DFT results

* hexagonal TaPbS2 (P63/mmc), (0001)-plane biaxial strain: -2.4%: GGA-PBEsol calculated electronic band gap 0.00 eV; vs measured: unstrained TaPbS2 (P63/mmc): band gap = 0 eV (a metal, no gap)